DFT results

Fe₂UP₂ in #129, biaxially strained by +1% in the (001) plane
functional: PBEsol
out-of-plane strain normal to (001): -0.864 %

TiHfS₃Se in #8
functional: r²SCAN+D3(BJ)
remark: doubtful
m_e*: 0.56 m₀

SnCr₃ in #223
functional: HSE06
lowest Γ-point phonon frequency excluding acoustic modes (imaginary reported as negative): 89.55 cm-1

MnCaCl₄ in #10
functional: MGGAC
remark: doubtful
harmonic mean of the directional hole effective masses: 2.094 m₀

PtCsF₆ in #166, uniaxial [11̄00] strain of -3%
functional: WC
volume per atom: 16.4 A^3/atom

C₅H₆IN₃O₂ in #19, at p = 0.5 GPa
functional: rVV10
remark: doubtful
harmonic mean of the directional hole effective masses: 8.289 m₀

La5Bi3 in P63/mcm
functional: LDA
remark: doubtful: it includes the strain energy of another functional's geometry
heat of formation: -0.90 eV per atom

InRhNbLi in #216, keeping the LiNbRhAl lattice
functional: PBEsol
Hill-averaged shear modulus G_H: 92.69 GPa
polycrystalline Young's modulus (Hill): 244.2 GPa
elastic constant C11: 301.1 GPa
elastic constant C12: 183.4 GPa
elastic constant C44: 125.7 GPa

AlAu₂Cu₅ in #139, keeping the Cu₅Zn₂Al lattice
functional: r²SCAN
elastic constant C33: 239.1 GPa
elastic constant C44: 107.8 GPa
polycrystalline Poisson's ratio ν (Hill average): 0.376
speed of sound (longitudinal, polycrystalline): 5.063 km s⁻¹
transverse elastic wave velocity in the polycrystal: 2.257 km s⁻¹
Debye temperature Θ_D from the average sound velocity: 328.9 K

ordered MoTe₁.₇₅Se₀.₂₅ in #8
functional: r²SCAN+rVV10
mean bond length between the Mo site and its 6 nearest neighbours: 2.700 angstrom

ordered Hf₀.₅Ti₀.₅O₂ in #115, keeping the HfSnO₄ lattice
functional: MS2
remark: doubtful
m_e*: 1.23 m₀

CaSiP₂O₈ in #15
functional: PBEsol
harmonic mean of the directional hole effective masses: 2.037 m₀
median photon energy hν for optical transitions: 12.21 eV

CoMn₃W₂ in #166, keeping the Nb₂Mn₃Co lattice
functional: LDA
DOS near E_F (about ±0.2 eV): 1.111 states/eV per atom

SnFe₃ in #194
functional: PBEsol
DOS near E_F (about ±0.2 eV): 0.659 states/eV per atom
spin polarisation near the Fermi level: -8.64 %
largest on-site spin moment: 2.200 μ_B
magnetocrystalline anisotropy energy E_MCA (positive favors an easy axis): -0.077 meV atom⁻¹
magnetocrystalline anisotropy energy per unit volume (positive values favor an easy axis): -0.936 MJ/m³
orbital magnetic moment of the most magnetic element: 0.058 μ_B
experiment: ordered moment 2.27 μB (single crystal, for Fe, 2 K, SQUID saturation magnetisation per Fe), magnetic anisotropy constant -1.23 MJ/m³ (at 2 K, by magnetometry, on a single crystal)

MnHgMg₂Te₄ in #156
functional: WC
remark: not the ground state
harmonic mean of the directional hole effective masses: 0.233 m₀
largest on-site spin moment: 4.173 μ_B

Cu₄Ti₃ in #139, uniaxial [110] strain of +1.5%
functional: PBEsol
average Poisson strain: -0.336 %

RuSc₂Mg in #123
functional: HSE12s
DOS near E_F (about ±0.2 eV): 0.325 states/eV per atom
mean Fermi speed: 4.776 10⁵ m/s
Hill-averaged shear modulus G_H: 48.57 GPa
polycrystalline Young's modulus (Hill): 119.6 GPa
elastic constant C11: 206.2 GPa
elastic constant C12: 26.44 GPa

HfSc₈P₆ in #148, at p = 1.5 GPa
functional: r²SCAN+D3(BJ)-ATM
theoretical energy band gap: 0.00 eV

SnTi₄SiN₂ in #187
functional: HSE06
DOS near E_F (about ±0.2 eV): 0.413 states/eV per atom
Hill-averaged shear modulus G_H: 90.99 GPa
polycrystalline Young's modulus (Hill): 234.3 GPa
elastic constant C11: 267.1 GPa
elastic constant C12: 128.6 GPa
elastic constant C13: 135.6 GPa

LaFCl₂ in #160
functional: HSE06+D3
volume per atom: 24.5 A^3/atom

AuCl₃ in #14
functional: revPBE0
theoretical energy band gap: 3.11 eV

Ga₃InN₃Sb in #8, +2.4% biaxial (001) strain at constant perpendicular cell length
functional: r²SCAN
average nearest-neighbor distance ⟨d_NN⟩: 2.041 angstrom
shortest bond length from In to its first coordination sphere: 2.179 angstrom
maximum distance from In to its first-shell neighbors: 2.445 angstrom

pyrochlore TaKO₃
functional: HSE06@PBE
theoretical energy band gap: 4.88 eV
experiment: band gap 4.6 eV (powder)

C₁₆H₃₀Si₂ in #2, at p = 1.5 GPa
functional: rVV10
remark: doubtful: the cell isn't fully relaxed
m_e*: 3.94 m₀